DFT results

[AFQMC, under hydrostatic pressure] scheelite-type barium molybdate (space group I4_1/a), on the r2SCAN structure (remark: in a supercell of 12 atoms, carried to the infinite crystal by the RPA): K_0 = 67 GPa; vs measured: bulk modulus 56 GPa (scheelite, high-pressure synchrotron powder X-ray diffraction)
[r2SCAN+D3] Fe2As (space group P4/nmm): longitudinal acoustic velocity (v_L) = 4.51 km s⁻¹, shear wave velocity = 2.06 km s⁻¹, θ_D = 284 K; vs measured: Debye temperature 296 K (polycrystal, calorimetric, low-temperature specific heat)
[revPBE+D3] zero-dimensional perovskite tetracesium lead hexabromide (space group R-3c) (remark: without LO-TO splitting): highest Γ-point phonon frequency = 118 1/cm; vs measured: Cs4PbBr6 (R-3c): highest zone-centre phonon 126 cm⁻¹ (film, Raman spectroscopy)
[r2SCANh] HoFeO3 (space group Pnma): lattice constant a = 5.571 Å, lattice constant b = 7.563 Å, c = 5.232 Å; vs measured: a = 5.582, b = 7.585, c = 5.268 Å (orthorhombic perovskite, 7 K, Pnma setting, powder X-ray diffraction, on the paper's own axes)
[r2SCAN+D3] NaSb (space group P2_1/c): calculated energy gap = 0.72 eV; vs measured: band gap 0.82 eV
[HSEsol] rubidium hexaiodotellurate (space group Fm-3m): formation energy from the elements = -0.83 eV per atom
[vdW-DF3-opt2] cubic cesium sodium iron chloride (remark: in its own antiferromagnetic order): net spin moment = 0.00 Bohr magnetons per atom
[optB86b-vdW] Heusler SnTiRu2 (space group Fm-3m): formation energy from the elements = -0.57 eV per atom
[HSE06 hybrid DFT] D024 Pd3Zr (space group P6_3/mmc): formation energy from the elements = -0.97 eV per atom; vs measured: formation enthalpy -337.6 kJ/mol, or -0.8747 eV/atom (powder, direct synthesis calorimetry)
[SCAN] Ga3SmK3B12S12I (space group P6_322): volume per atom = 20.9 Å^3/atom; vs measured: volume 21.05 Å³/atom (293 K, diffraction)
[r2SCAN0] C16 copper dialuminide: volume per atom = 14.4 Å^3/atom; vs measured: volume 14.96 Å³/atom (diffraction)
[HSE06 hybrid DFT] ZrCuCsS3 (space group Cmcm): volume per atom = 24.2 Å^3/atom
[r2SCAN meta-GGA] YAlO3 (space group Pnma): modulus of elasticity in shear (isotropic) = 125 GPa, tensile modulus (isotropic) = 314 GPa, isotropic Poisson's ratio = 0.251, C11 = 317 GPa, C12 = 138 GPa, C13 = 131 GPa
[revPBE+D3] zinc-blende manganese sulfide (remark: D3 may have made this false; in its own antiferromagnetic order): net spin moment = 0.00 Bohr magnetons per atom
[BEEF-vdW] tetragonal diiron boride (space group I4/mcm): spin magnetic moment of Fe = 2.10 μB; vs measured: ordered moment 1.9 μB (tetragonal CuAl2-type, for Fe)
[r2SCAN+D3] tetragonal triuranium silicide: spin magnetic moment of U = 0.50 μB
[LAK] thallium bismuth sulfide (space group R-3m): formation energy from the elements = -0.51 eV per atom
[optB88-vdW] trogtalite (cobalt diselenide): formation energy from the elements = -0.30 eV per atom; vs measured: formation enthalpy -92.5 kJ/mol (298.15 K, from cell measurements at 343 to 431 K, electrochemical cell)
[r2SCAN meta-GGA] spinel manganese thiochromite (space group Fd-3m): net spin moment = 0.86 Bohr magnetons per atom; vs measured: net moment 0.176 μB/atom (roughly, in a non-collinear structure of the Yafet–Kittel type, at 1.8 K, by SQUID magnetometry, on a single crystal)
[PBE+U] rock-salt CrN (space group Fm-3m): lattice constant a = 4.203 Å; vs measured: a = 4.15 Å (cubic, 298 K)
[r2SCAN meta-GGA] tetragonal tungsten disilicide: formation energy from the elements = -0.31 eV per atom; vs measured: formation enthalpy -91.8 kJ/mol
[PBE+D3] O'3-NaNiO2 (space group C2/m): modulus of elasticity in shear (isotropic) = 70.1 GPa, tensile modulus (isotropic) = 176 GPa, isotropic Poisson's ratio = 0.256, C11 = 179 GPa, C12 = 89.6 GPa, C13 = 61.6 GPa
[optB86b-vdW] strontium germanate (space group Pm-3m): volume per atom = 11.2 Å^3/atom; vs measured: SrGeO3 (C2/c): volume 15.91 Å³/atom (293 K, diffraction)
[r2SCAN+rVV10] lithium tetraborate (space group I4_1cd): formation energy from the elements = -2.62 eV per atom; vs measured: formation enthalpy -3377 kJ/mol (tetragonal)
[r2SCAN meta-GGA] NbSe3 (space group P21/m): lattice constant a = 10.330 Å, lattice constant b = 3.510 Å, c = 15.835 Å, β angle = 109.12 degrees
[optB88-vdW] Sn3HgCs2Se8 (space group P2_12_12_1): volume per atom = 33.9 Å^3/atom; vs measured: volume 33.20 Å³/atom (293 K, diffraction)
[r2SCAN+U] Fe2B2O5 (space group P-1): volume per atom = 10.1 Å^3/atom
[HSE06, corrected for spin-orbit coupling] Bi2Mg2Ca (space group P-3m1): calculated energy gap = 0.45 eV
[vdW-DF3-opt2] K2ZnSn2Se6 (space group P4/ncc): volume per atom = 29.5 Å^3/atom; vs measured: volume 29.55 Å³/atom (293 K, diffraction)
[revPBE+D3] RbTbSe2 (space group R-3m) (remark: 4f levels left out): calculated min. direct gap = 2.60 eV
[revPBE] ferroelectric lithium tantalate: volume per atom = 11.1 Å^3/atom; vs measured: volume 10.56 Å³/atom (diffraction)
[r2SCANh] FLiBe (space group R-3): formation energy from the elements = -3.37 eV per atom; vs measured: formation enthalpy -2274 kJ/mol (298 K)